{"compound": "cubic K2ZrPoO6", "space_group": "Fm-3m, #225", "method": "GGA-PBEsol", "mean atomic volume [A^3/atom]": 14}
{"compound": "brookite TiO2", "system": "-1.5% biaxial strain in the (001) plane", "method": "GFN1-xTB (tight binding)", "mean atomic volume [A^3/atom]": 9, "experimental value": "unstrained TiO2 (Pbca): volume = 10.72 Å³/atom (diffraction)"}
{"compound": "cubic Pb2AlTaO6", "space_group": "Fm-3m, #225", "method": "HSE", "mean atomic volume [A^3/atom]": 12}
{"compound": "Sr2Au3Ag4", "space_group": "Fmmm", "system": "+1.5% uniaxial strain along [001]", "method": "HISS", "mean atomic volume [A^3/atom]": 22}